DFT results

When EuAg4Sb2 [R-3m] is calculated with r2SCAN, the net magnetization is 1.00 μB per atom. Experimentally, EuAg4Sb2 (R-3m) has a saturation moment per atom of 0.9857 μB (trigonal CaCu4P2-type, single crystal, in a saturating field, 2 K, VSM magnetisation).